α-calcium difluoride; LAK; formation energy from the elements -4.35 eV per atom; vs experimental value: formation enthalpy = -4.2134 eV/atom
Fe4O5 in Cmcm; r²SCANh; formation energy from the elements -1.65 eV per atom
zinc-blende gallium(III) arsenide; LAK; formation energy from the elements -0.48 eV per atom; vs experimental value: formation enthalpy = -71 kJ/mol (298 K)
calcium diiodide in P-3m1; r²SCAN+rVV10, corrected for spin-orbit coupling; formation energy from the elements -1.83 eV per atom; vs experimental value: formation enthalpy = -535 kJ/mol (298 K)
dirubidium carbonate in P2_1/c; PBEsol; formation energy from the elements -1.80 eV per atom; vs experimental value: formation enthalpy = -1128 kJ/mol (298 K)
LaAuSb2 in P4/nmm; vdW-DF2; formation energy from the elements -0.67 eV per atom
GdNi in Cmcm; PBEsol; formation energy from the elements -0.39 eV per atom; vs experimental value: formation enthalpy = -60 kJ/mol (by direct synthesis calorimetry)
defect stannite HgIn2Te4; AM05; formation energy from the elements -0.28 eV per atom
KAl3(SO4)2(OH)6 in R-3m; SCAN; formation energy from the elements -2.04 eV per atom; vs experimental value: formation enthalpy = -5170 kJ/mol (alunite, 298 K)
LaSbS2Br2 in P21/c; r²SCAN0; formation energy from the elements -1.62 eV per atom
Cs4Ge(P2Se6)2 in Pca21; AM05 (remark: it relaxed far from the starting structure); formation energy from the elements -0.58 eV per atom
cubic lithium sulphide; r²SCAN0; formation energy from the elements -1.57 eV per atom; vs experimental value: formation enthalpy = -441.4 kJ/mol (298 K)
AuCu3-type TmPt3; LAK; formation energy from the elements -1.09 eV per atom; vs experimental value: formation enthalpy = -364 kJ/mol (give or take 0.022, by direct synthesis calorimetry)
KBOC in R3m; rVV10; formation energy from the elements -2.49 eV per atom
La3CuO2S3 in Pnma; PBEsol; formation energy from the elements -2.48 eV per atom
HfRh3 in Pm-3m; r²SCAN, corrected for spin-orbit coupling; formation energy from the elements -0.78 eV per atom
thorium monosulphide in Fm-3m; optB86b-vdW; formation energy from the elements -1.95 eV per atom; vs experimental value: formation enthalpy = -94.5 kcal/mol (single crystal, 298 K)
TmAu3 in Pmmn; OFR2; formation energy from the elements -0.76 eV per atom
scheelite-type lead(II) tungstate; vdW-DF3-opt2; formation energy from the elements -2.07 eV per atom; vs experimental value: formation enthalpy = -1121 kJ/mol, or -1.9369 eV/atom (298 K)
zinc-blende manganese monosulfide; B3LYP; formation energy from the elements -1.30 eV per atom; vs experimental value: formation enthalpy = -1.03 eV/atom (β, sphalerite, 298 K)
CeRhAs in Pnma; HSE06; formation energy from the elements -1.34 eV per atom
strontium dinitrate in Pa-3; revPBE+D3; formation energy from the elements -1.09 eV per atom; vs experimental value: formation enthalpy = -982.36 kJ/mol (single crystal, 298.15 K)
A-type lanthanum(III) oxide; r²SCAN+D4; formation energy from the elements -3.74 eV per atom; vs experimental value: formation enthalpy = -1793.7 kJ/mol (A-type hexagonal)
strontium dihydroxide in Pnma; PET-OMat (a learned potential that was trained on PBE), at its own relaxed structure and not DFT's; formation energy from the elements -1.84 eV per atom; vs experimental value: formation enthalpy = -959 kJ/mol (298 K)